HSE06 predicts that InAlN2 (R-3m) (+3.6% biaxial strain in the (0001) plane) has a calculated band gap of 2.4 eV. Measurements on Al0.5In0.5N (alloy, wurtzite, P63mc) find an optical gap of 2.56 eV (film, sputtered on sapphire, degenerate n-type 10^20-10^21 cm-3, Burstein-Moss shifted).
SevenNet-l3i5 (machine-learned potential) predicts that Ga4Al3P3Sb4 (R3m, No. 160) has a volume of 26 Å³/atom.
PET-MAD-S 1.6 (machine-learned potential) predicts that Ni3Sn (I4/mmm, No. 139) (biaxial ε_∥ = -1%, (110) plane) has a lowest optical phonon at the zone centre (negative if imaginary) of 156.2 cm⁻¹.
PBEsol gives Ta2Nb2Ru (I4/mmm) a volume of 17 Å³/atom.
vdW-DF2 gives La2C2N4ClF (Pm, No. 6) a volume of 16 Å³/atom.
TM gives ordered SrSi0.5Ge0.5N2 (I-4, No. 82) a volume of 14 Å³/atom.
LDA gives ordered KSe0.5S0.5 (P6_3mc, No. 186) (remark: doubtful: it includes the strain energy of another functional's geometry) an energy of mixing from KS and KSe in the P63/mmc structure of 10.97 meV/atom.
LDA gives elemental phosphorus (R-3m, No. 166) (remark: without LO-TO splitting) a highest zone-center phonon of 583 cm-1. Experiment gives P (orthorhombic A17 black phosphorus, Cmce) a highest zone-centre phonon of 467 cm⁻¹ (Raman).